Eu5SiO4Cl6 (C2/c): calculated and measured properties

Volume. Calculations give 20.96 Å³/atom with r2SCAN. Experiment gives 21.33 Å³/atom (diffraction).